Simulation summary

## ZrPtSi<sub>4</sub> (space group Amm2, no. 38)
PET-OMat-S (machine-learned potential) results
remark: doubtful: it relaxed to a cell whose proportions differ from the given one's by over 8%
formation energy: -0.28 eV per atom

## Al<sub>2</sub>SeS (space group P-6m2, no. 187)
SevenNet-0+D3(BJ) (machine-learned potential) results
formation energy: -0.78 eV per atom

## Nb2O5 (space group Pmm2)
GGA-PBE results
formation energy: -2.65 eV per atom
expt.: Nb2O5 (phase not stated): formation enthalpy -463.2 kcal/mol (298 K)

## CsTe2O6 (space group Fd-3m)
MACE-MPA-0 (machine-learned potential) results
formation energy: -1.37 eV per atom

## Pb<sub>6</sub>S<sub>3</sub>SeTe<sub>2</sub> (space group P3m1, no. 156)
GGA-PBEsol results
formation energy: -0.33 eV per atom

## NbSi<sub>2</sub> (space group P6/mmm, no. 191)
GGA-PBEsol results
formation energy: -0.19 eV per atom
expt.: NbSi2 (P6222): formation enthalpy -161 kJ/mol, or -0.557 eV per atom (give or take 0.017, at 298 K)

## cubic KMnF<sub>3</sub>
GGA-PBE results
remark: not the ground state
formation energy: -2.58 eV per atom

## YGaAl<sub>2</sub>N<sub>4</sub> (space group Pmmm, no. 47)
AM05 results
remark: doubtful: it includes the strain energy of another functional's geometry
formation energy: -1.01 eV per atom

## MoReS3Te (space group P3m1)
SevenNet-0 (machine-learned potential) results
remark: doubtful: it includes the strain energy of another functional's geometry
formation energy: -0.40 eV per atom

## anatase HfO<sub>2</sub>
GGA-PBEsol results
formation energy: -3.60 eV per atom
expt.: HfO2 (phase not stated): formation enthalpy -271.5 kcal/mol (298 K)

## TaWC (space group P3m1, no. 156)
LAK results
formation energy: -0.35 eV per atom

## HgZnSeTe (space group R3m)
GGA-PBE results
formation energy: -0.15 eV per atom

## MgZnSe<sub>2</sub> (space group P3m1, no. 156)
GGA-PBEsol results
formation energy: -0.91 eV per atom

## HfGeSiN<sub>4</sub> (space group Cm, no. 8)
PET-OMat-S+D3(BJ) (machine-learned potential) results
formation energy: -0.83 eV per atom

## Cd<sub>2</sub>SSe (space group Cm, no. 8), Cm ordering, 50% unlike pairs
GGA-PBEsol results
remark: doubtful: it includes the strain energy of another functional's geometry
formation energy: -0.58 eV per atom

## β-BiFeO<sub>3</sub> (space group Pnma, no. 62)
GGA-PBE results
formation energy: -1.17 eV per atom